Within CHGNet 0.3.0 (machine-learned potential), hcp Ta in P6₃/mmc, no. 194 (remark: doubtful: it relaxed to a cell whose proportions differ from the given one's by over 8%) is found to have a cell volume per atom of 18.8 Å^3/atom. When Ta (P-421m) is measured, the volume is 18.41 Å³/atom (diffraction).
Within PBE, CaPd₂As₂ in I4/mmm, no. 139 (in the LaPd₂As₂ lattice) is found to have a ⟨d_NN⟩ of 2.710 Å and a mean Ca-site bond distance (CN = 16) of 3.370 Å.
InGaY₂N₄ in P-42m, no. 111 (+1.5% biaxial strain parallel to (100)) was studied in PBE, where its E_strain equals 2.204 meV/atom and its mean in-plane stress (negative in compression) equals 1.446 GPa.
MgCd₃F₈ in Immm, no. 71 was studied in PBE, where its calculated band gap equals 3.39 eV.
SbInSe₂Te in R3m, no. 160 was studied in SevenNet-l3i5+D3(BJ) (machine-learned potential), where its bulk modulus equals 46 GPa.
Within LDA, AlB2-type NbB2 in P6/mmm is found to have a mean density of states in a window of roughly ±0.2 eV centred on E_F of 0.328 states/eV per atom and a mean Fermi velocity ⟨v_F⟩ of 8.484 10⁵ m/s.
Pt₃Zn₃Al₂ in R3m, no. 160 was studied in PET-OMAD-S (machine-learned potential), where its C44 equals 16.15 GPa.
Within PET-MAD-S 1.6 (machine-learned potential), K₂SrCdSb₂ in Pmc2₁, no. 26 is found to have a ΔH_f of -0.80 eV/atom.
TaNbO₅ in Pm, no. 6 ((001)-plane biaxial strain: +3%, cell clamped out of plane) was studied in PBEsol (remark: doubtful), where its direction-averaged hole mass m_h (harmonic mean) equals 2.269 m_0 and its E_strain equals 39.48 meV/atom.
YGaN₂ in P4/mmm, no. 123 was studied in PET-MAD-S 1.6 (machine-learned potential), where its polycrystalline shear modulus in the Voigt-Reuss-Hill approximation equals 119.4 GPa, its VRH-averaged elastic modulus E equals 292.9 GPa, its C11 equals 348.8 GPa, its C12 equals 89.37 GPa, its C13 equals 96.36 GPa and its C33 equals 346.4 GPa.
Within PBEsol, Rb₂AgInCl₆ double perovskite (-1% biaxial strain parallel to (001)) (remark: doubtful) is found to have a direction-averaged hole mass m_h (harmonic mean) of 0.580 m_0.
Within LDA, Sn₂Ge₃Si₇ in Cm, no. 8 is found to have a calculated band gap of 0.00 eV.
Within PBE, MgBe2Zn3Se6 in P31m (remark: doubtful: it includes the strain energy of another functional's geometry) is found to have a ΔH_f of -0.78 eV/atom.
layered α-LiAlO₂ (+0.5% biaxial strain parallel to (0001)) was studied in PBEsol, where its unit-cell parameter a equals 2.817 Å, its cell parameter along the c axis equals 14.17 Å, its density equals 3.372 g/cm3, its ⟨d_NN⟩ equals 1.967 Å, its shortest Li–neighbor distance in the first coordination shell equals 2.108 Å and its longest Li bond length in the first coordination shell equals 2.108 Å. As measured, unstrained LiAlO2 (R-3m) has a = 2.8, c = 14.216 Å (powder, X-ray diffraction). As measured, unstrained LiAlO2 (α, R-3m) has a density of 3.41 g/cm³.
cinnabar (HgS) in P3221 was studied in PBE+D3(BJ), where its direction-averaged hole mass m_h (harmonic mean) equals 1.058 m_0, its polycrystalline shear modulus in the Voigt-Reuss-Hill approximation equals 13.96 GPa, its VRH-averaged elastic modulus E equals 34.56 GPa, its C11 equals 37.18 GPa and its C12 equals 8.60 GPa. When HgS (P3221) is measured, the C11 is 35.36 GPa (cinnabar, single crystal) and the C12 is 7.02 GPa (cinnabar, single crystal).
Within SevenNet-0 (machine-learned potential), YAl₇N₈ in Cmmm, no. 65 is found to have a ΔH_f of -1.17 eV/atom.
CaF2-type CoSi₂ was studied in LDA, where its mean density of states in a window of roughly ±0.2 eV centred on E_F equals 0.350 states/eV per atom and its mean Fermi velocity ⟨v_F⟩ equals 7.406 10⁵ m/s.
ZnSiN2 in P21/c (at 5 GPa) was studied in PBE, where its calculated direct gap E_g,dir equals 3.573 eV.
Within GFN1-xTB (tight binding), a freestanding sheet of PtZrTiS₆ (ε_biax = +3% in plane) (remark: doubtful) is found to have an electron effective mass m* of 3.37 m_0.
Ti3Mo3Al2C4 in P-3m1 (at 12 GPa) was studied in AM05 (remark: doubtful: the average over energy may be far from the value at the Fermi level itself, and can even change the other way), where its mean density of states in a window of roughly ±0.4 eV centred on E_F equals 0.429 states/eV per atom.
Within PBE, Au4C3 in R-3m (at 2.5 GPa) is found to have a calculated band gap of 0.00 eV.
Cs₂TlBiBr₆ in Fm-3m, no. 225 (-2.25% biaxial strain parallel to (001)) was studied in PBE, where its cell volume per atom equals 42.6 Å^3/atom.
A freestanding sheet of SnPtS₂Se₂ (ε_biax = +2.4% in plane) was studied in PBE, where its calculated band gap equals 1.03 eV.
fcc Ru was studied in MACE-MPA-0 (machine-learned potential), where its cell volume per atom equals 14.0 Å^3/atom. When Ru (P63/mmc) is measured, the volume is 13.57 Å³/atom (diffraction).
Within HSE06, MgSc₂GeO₆ in P2₁/c, no. 14 (at p = 5 GPa) is found to have a calculated band gap of 6.41 eV.
Within PBEsol, WMoO₄ in Cmmm, no. 65 is found to have a ΔH_f of -2.01 eV/atom.
Within PBEsol, Ni₄AgCuSn₂ in R-3m, no. 166 is found to have a mean density of states in a window of roughly ±0.2 eV centred on E_F of 0.564 states/eV per atom.
Within PBE, ZrTaSi₂ in Immm, no. 71 is found to have a mean density of states in a window of roughly ±0.2 eV centred on E_F of 0.454 states/eV per atom and a mean Fermi velocity ⟨v_F⟩ of 6.220 10⁵ m/s.
PtNiCu₃ in R3m, no. 160 (+2% biaxial strain parallel to (0001)) was studied in PET-OMat-S (machine-learned potential), where its E_strain equals 9.695 meV/atom and its mean in-plane stress (negative in compression) equals 5.848 GPa.
MoSiC₂ in P3m1, no. 156 was studied in PBEsol, where its cell volume per atom equals 11.5 Å^3/atom.
Within LDA, 4H-SiC (input structure: variant 1 in space group P63mc) is found to have a density of 3.259 g/cm3, a ⟨d_NN⟩ of 1.877 Å, a unit-cell parameter a of 3.066 Å, a cell parameter along the c axis of 10.04 Å and a min. NN distance for Si of 1.876 Å. When it is measured, the density is 3.21 g/cm³ (4-layer polytype, ceramic, sintered, mixed 4H/6H, powder with 0.6 wt% O) and a = 3.073, c = 10.05 Å (4H).
Within PET-OMat-S (machine-learned potential), In₈P₃As₅ in Amm2, no. 38 is found to have a cell volume per atom of 28.4 Å^3/atom.